Simulation summary

| crystal | symmetry | system | method | remark | result | experiment |
|---|---|---|---|---|---|---|
| VHfO4 | P2_1 | - | CHGNet 0.3.0 (machine-learned potential) | doubtful: it relaxed to a cell whose proportions differ from the given one's by over 8% | bulk modulus K 160 GPa | - |
| ZnGeN2 | R-3m | +1% biaxial strain in the (10-10) plane | DFT (PBEsol) | without LO-TO splitting | ω_max(Γ) 615 1/cm | unstrained ZnGeN2 (Pna21): highest zone-centre phonon = 785.9 cm⁻¹ (single crystal, polarized micro-Raman) |